Calculated properties

SevenNet-l3i5 (machine-learned potential) gives tetragonal ZrGeO4 (No. 113) a bulk elastic modulus of 194 GPa. Measurements on ZrGeO4 (I41/a) find a bulk modulus of 238 GPa. PBE predicts that zinc-blende CdS (No. 216) (pressure: 2 GPa) (remark: doubtful) has a ⟨ε∞⟩ of 6.176 and a directionally averaged long-wavelength refractive index of 2.485. Experimentally, CdS (hawleyite, F-43m) at ambient pressure has a refractive index of 2.5 (at 589 nm). Experimentally, CdS (zincblende, F-43m) at ambient pressure has an electronic permittivity of 5.27. r²SCAN gives a sheet of Ca2FeO3Cl (+2% biaxial strain in its plane) a work function Φ of 4.7 eV. PBE+D3 predicts that monoclinic ordered Sn0.25Si0.75O2 (No. 5) (+2% (001) biaxial strain, out-of-plane dimension fixed) has a theoretical min. direct gap of 3.537 eV. PBEsol gives tetragonal SiC (No. 119) (under biaxial strain of +1% in the (001) plane) a lattice strain perpendicular to the (001) planes of -0.776 %. rev-vdW-DF2 gives MoSeTe (P-6m2) a length of lattice vector a of 3.417 Å, a c-axis lattice parameter of 27.07 Å, a density ρ of 7.341 g cm⁻³, an average nearest-neighbor distance of 2.625 Å, a shortest Te–X distance (X in the first shell) of 2.712 Å and a distance from tellurium to the furthest atom in its first coordination sphere of 2.719 Å. PBE+D4 predicts that monoclinic AgPO2H2 (No. 12) has a theoretical bandgap energy of 2.1 eV. GW (G0W0@PBE) predicts that tetragonal ordered Mg0.5Zn0.5O (No. 123) (under biaxial strain of -1.5% in the (100) plane) has a theoretical bandgap energy of 3.2 eV. When Mg0.5Zn0.5O (alloy) is measured, the band gap is 4.5 eV (film). HSE06 predicts that half-Heusler NiScSb has a theoretical bandgap energy of 0.4 eV. Experimentally, it has a band gap of 0.38 eV (Arrhenius fit of resistivity). PET-OMAD-S (machine-learned potential) predicts that InAlN2 (Pna21) has a ΔE relative to P3m1 of -103.1 meV/atom. PBE0@PBE predicts that trigonal Al2GaBP4 (No. 156) has a theoretical min. direct gap of 2.178 eV. PBEsol gives rock-salt ZnTe an electronic DOS in a window of about ±0.2 eV centered on the Fermi energy of 0.492 states/eV per atom and a mean carrier speed at the Fermi energy of 6.647 10⁵ m/s. GFN1-xTB (tight binding) gives rhombohedral ordered InP0.75As0.25 (No. 166) a volume per atom of 20 Å³/atom. SevenNet-0+D3(BJ) (machine-learned potential) gives orthorhombic AgLiF2 (No. 31) (remark: doubtful: it relaxed to a cell whose proportions differ from the given one's by over 8%) an E_f of -1.9 eV/atom. PET-OMat-S (machine-learned potential) predicts that orthorhombic Zn3SeTe2 (No. 21) has a GH of 27.01 GPa, an isotropic Young's modulus in the Voigt–Reuss–Hill (VRH) scheme of 68.96 GPa, a Poisson's ratio (Voigt–Reuss–Hill average) of 0.277, a longitudinal wave speed cL in a polycrystal of 3.843 km/s, a polycrystalline transverse sound velocity of 2.135 km/s and a θD from elastic constants of 242.8 K. PBE+U gives Tl2FeF4 (P4122) an E_f of -2.2 eV/atom. PBE+D3(BJ) gives rhombohedral InS (No. 160) (using the InSe cell parameters) (remark: without LO-TO splitting) a highest optical phonon frequency at Γ of 260 1/cm. As measured, unstrained InS (Pnnm) has a highest zone-centre phonon of 317.6 cm⁻¹ (single crystal, 300 K, Raman scattering). LDA gives orthorhombic MoTi (No. 65) an electronic DOS in a window of about ±0.2 eV centered on the Fermi energy of 1.062 states/eV per atom and a ΔE relative to Cmme of -81.17 meV/atom. LDA predicts that monoclinic ordered Ta0.4Nb0.6N (No. 12) (pressure: 8 GPa) has a theoretical bandgap energy of 0.0 eV. PBEsol gives a freestanding sheet of GeSSe (isotropic in-plane strain of -1.5%) (remark: doubtful: the k-mesh, or the interpolation on it, may be too coarse) a lowest q = 0 optical phonon frequency ν_opt (minus sign if imaginary) of 113.6 1/cm. PBEsol predicts that AgNbP2 (R-3m) has a length of lattice vector a of 3.120 Å, a c-axis lattice parameter of 23.36 Å, a density ρ of 6.643 g cm⁻³ and an average nearest-neighbor distance of 2.589 Å. PBE gives TiWRh4 (F-43m) an E_f of 0.0 eV/atom. PBE0@PBE gives trigonal Mo3WS4Se4 (No. 156) (under biaxial strain of +2% in the (0001) plane) a theoretical min. direct gap of 1.828 eV. r²SCAN predicts that trigonal GaBiSe2Te (No. 156) has a theoretical bandgap energy of 0.0 eV. PBEsol gives Nb4AsP3 (Cc) (Cc order with 38% unlike pairs) a density ρ of 7.029 g cm⁻³, an average nearest-neighbor distance of 2.518 Å, a length of lattice vector a of 9.477 Å, a lattice parameter b of 9.477 Å, a c-axis lattice parameter of 6.150 Å and a β angle of the conventional unit cell of 112.6 degrees. LDA gives tetragonal CoMnB2 (No. 119) an electronic DOS in a window of about ±0.2 eV centered on the Fermi energy of 0.666 states/eV per atom, a spin polarisation in the vicinity of the Fermi level of 39.74 % and a highest spin moment of any atom of 1.329 μ_B. PBEsol predicts that WCr7 (P2/m) has a density ρ of 9.630 g cm⁻³, an average nearest-neighbor distance of 2.425 Å, a length of lattice vector a of 2.513 Å, a lattice parameter b of 8.049 Å, a c-axis lattice parameter of 4.742 Å and a β angle of the conventional unit cell of 100.0 degrees. SevenNet-0 (machine-learned potential) gives wurtzite CuCl (No. 186) an elastic stiffness constant C44 of 10.15 GPa, a Poisson's ratio (Voigt–Reuss–Hill average) of 0.409, a longitudinal wave speed cL in a polycrystal of 4.257 km/s, a polycrystalline transverse sound velocity of 1.672 km/s and a θD from elastic constants of 208.5 K. As measured, CuCl (sphalerite, F-43m) has a Debye temperature of 240 K (300 K). As measured, CuCl (zincblende, F-43m) has a Poisson's ratio of 0.396 (Hill average from single-crystal stiffnesses, ultrasonic pulse), a longitudinal speed of sound of 3.512 km/s (Hill average from single-crystal stiffnesses, ultrasonic pulse) and a transverse speed of sound of 1.456 km/s (Hill average from single-crystal stiffnesses, ultrasonic pulse). PBEsol predicts that monoclinic Cd3S2Se (No. 8) (under biaxial strain of -2.25% in the (100) plane) has an orientationally averaged effective hole mass (harmonic average) of 0.261 m0, an energy difference ΔE with respect to the unstrained lattice of 5.996 meV/atom and an average in-plane stress (tensile positive) of -1.523 GPa. PET-OMat-S (machine-learned potential) gives rhombohedral RuZrN2 (No. 166) (applied [0001]–[1-100] shear of +3.6%) an energy difference ΔE with respect to the unstrained lattice of 8.348 meV/atom and a shearing stress (τ) of 6.896 GPa. PBEsol predicts that Tl3SbS3 (R3m) (+2.25% shear strain between [0001] and [1-100]) has an orientationally averaged effective hole mass (harmonic average) of 0.332 m0, an energy difference ΔE with respect to the unstrained lattice of 0.350 meV/atom and a shearing stress (τ) of 0.197 GPa. In experiments on unstrained Tl3SbS3 (R3m), the hole mass is 0.196 m_e (light holes, 10 K, from exciton line shapes in wavelength-modulated reflection). PBEsol gives orthorhombic AuCsTe (No. 51) (-3.6% (001) biaxial strain, out-of-plane dimension fixed) an average nearest-neighbor distance of 2.961 Å, a shortest Au–X distance (X in the first shell) of 2.618 Å and a distance from gold to the furthest atom in its first coordination sphere of 2.618 Å.